Computed values

Formula  Space group  Case  lab value  Theory  Remark  Result
RuCo3Al4  P4/mmm, tetragonal  -  -  GGA-PBEsol  -  lattice constant a 2.874 angstrom; lattice constant c 11.48 angstrom; mass density 6.752 g/cm³; ⟨dNN⟩ 2.477 angstrom; shortest nearest-neighbor distance 2.458 angstrom
ordered SnS1.25Te0.75  R3m, rhombohedral  -  -  GGA-PBE  -  θD from elastic constants 157.2 K
NaLiTaNbO6  R3, rhombohedral  -  -  GGA-PBE  -  effective mass of electrons 1.45 m₀
cubic GaN (110)  -  4.8 Å thick layer  GaN (P63mc): ionisation energy = 7.5 eV (p-type; sum of electron affinity and band gap)  r²SCAN  -  IP 5.77 eV
wurtzite MgO (11-20)  -  16.5 Å thick layer  MgO (Fm-3m): mean surface energy = 1 J/m² (298 K, in vacuum)  PW91  doubtful: it includes the strain energy of another functional's geometry  surface energy σ 1.37 J m⁻²
AlSb  F-43m  -  volume = 28.86 Å³/atom (diffraction)  PET-MAD-S 1.6+D3(BJ) (machine-learned potential)  -  V/N 29.1 Å³/atom
SnO  Pmn21, orthorhombic  2D form, 3-layer  SnO (P4/nmm): electron affinity = 3.8 eV (printed film about 4 nm thick, UPS)  PBE+D3(BJ)  -  conduction band minimum below the vacuum level 3.29 eV
Hg2AsI (11-20)  R3m, rhombohedral  8.9 Å thick layer  -  LDA  -  ⟨dNN⟩ 2.567 angstrom; film thickness t from the outermost nuclear positions 7.349 angstrom; shortest nearest-neighbor distance 2.460 angstrom